DFT results

optPBE-vdW run on B3 aluminum monophosphide, (111) in-plane biaxial strain of +1.5% finished: average volume per atom = 21 Å³/atom
PBEsol run on orthorhombic CaMn2Ge2 [Fmmm] finished: average volume per atom = 17 Å³/atom; vs experimental value: CaMn2Ge2 (I4/mmm): volume = 18.92 Å³/atom (diffraction)
SevenNet-l3i5 (machine-learned potential) run on rhombohedral CdZn4Se4Te [R3m], (11-20) in-plane biaxial strain of -0.8% finished: average volume per atom = 26 Å³/atom
r2SCAN+SOC run on Rh2Sn3Pb [Fmm2], at 6 GPa finished: average volume per atom = 19 Å³/atom
HSE12 run on orthorhombic Ti2Cr [Cmcm], 8 GPa finished: average volume per atom = 14 Å³/atom
HSE12 run on tetragonal CaMg2Ag3 [P4/mmm] finished: average volume per atom = 21 Å³/atom
HSE06 run on Ta3Rh [Fm-3m] finished: average volume per atom = 17 Å³/atom
r2SCAN+SOC run on cubic VW [Fd-3m], (111) in-plane biaxial strain of +1.5% finished: average volume per atom = 15 Å³/atom